First-principles data

[r2SCAN+rVV10] elemental silicon (space group P4_12_12): mean atomic volume = 20.5 Å3/atom [experimental value: Si (Fd-3m): volume 20.02 Å³/atom (diffraction)]
[r²SCAN] O1 P2 Sr3 (space group R-3c): G-modulus = 27 GPa, Young's modulus = 70 GPa
[r²SCAN] As4 Cu6 Mg2 Na4 S13(100) slab (space group I-42m): ionization potential = 4.16 eV
[r2SCAN+rVV10] Cs1 Cu1 O3 Sn1 (space group C2/c): ρ = 5.06 g/cm³, formation energy with respect to competing phases = 116 meV per atom, atomization energy per atom = 4.24 eV per atom
[the study of doping limits (r2SCAN+rVV10, against HSE06's band edges)] Cs2 Ge1 Se2 Te1 (space group C2/m): n-type doping limit below the conduction band minimum = -0.29 eV
[r²SCAN] MnRu2Ga3 (space group P-3m1): max. atomic moment = 3.46 Bohr magnetons, magnetization = 0.47 T, absolute spin polarisation at the Fermi level = 21 %, energy of the lowest non-ferromagnetic order relative to the ferromagnetic state = 9 meV per magnetic atom
[r²SCAN] Ge2 La1 Ni2 (space group I4/mmm): G-modulus = 41 GPa
[r²SCAN] C4 Cr4 La1 (space group I4/m): bulk modulus B_0 = 176 GPa
[PBEsol ΔSCF, scaled to measurement] Ca1 Ge2 Li4 N6 Sr2 (space group Cm): estimated E_abs (Ce³⁺, lowest 4f→5d) = 1.96 eV
[r²SCAN] Cu1 Mo1 N2 (space group P-6m2): ρ = 6.94 g/cm³, formation energy with respect to competing phases = 158 meV per atom, atomization energy per atom = 4.95 eV per atom, D(E_F) = 0.62 per eV per atom
[r²SCAN] Y2Ni2O7 (space group Fd-3m), (211) surface, no spin: workfunction = 5.16 eV
[r²SCAN] Nb2VS4 (space group Pnnm), (130) surface: workfunction = 4.61 eV
[r2SCAN+U] Cu1 Mn1 O4 P1 (space group Cmcm): mean atomic volume = 10.8 Å3/atom
[r²SCAN] F4 Li2 Zn1(310) slab (space group Fd-3m): surface energy γ = 0.58 J m-2
[r²SCAN] O4 Ru1 Sr1 (space group I4_1/amd): average surface energy γ_avg of the Wulff particle = 0.39 J m-2, Wulff area fraction of the main facet family = 67 %, equilibrium crystal shape (ECS) flatness = 1, Wulff shape elongation = 1.74, Wulff crystal sphericity = 0.84, 5 nm particle formation energy = -1.723 eV per atom
[r2SCAN+U] Fe5 Mg1 O9 (space group P2_1/c): mean atomic volume = 10.1 Å3/atom
[r²SCAN] Mo1 N1 Ni2 Ta3(110) slab (space group Fd-3m), without spin polarization: surface energy γ = 3.07 J m-2
[PBEsol] O5 Os1 Tl2 (space group P6_3/m): mean atomic volume = 16.7 Å3/atom
[r²SCAN] Al2 Zn1(10-13) slab (space group P-3m1): surface energy γ = 0.89 J m-2
[r²SCAN] Cs1 N9 W6 (space group P-62m): calculated bandgap energy = 0.00 eV
[HSE06] Ag4 S8 Sc3 Y1 (space group P3m1): calculated bandgap energy = 2.62 eV
[HSE06] As1 Ca4 Li4 Sb3 (space group Pmn2_1): calculated smallest valence-to-conduction band separation at the same k-point = 1.33 eV, calculated E_gap with SO coupling = 1.19 eV
[r²SCAN] In1 Mg14 Mn1 (space group P-6m2): net magnetic moment μ = 0.25 μB/atom
[r2SCAN+U] Cu1 Ni9 O10 (space group P-1) (remark: the magnetic order is undecided): max. atomic moment = 1.66 Bohr magnetons, magnetization = 0.06 T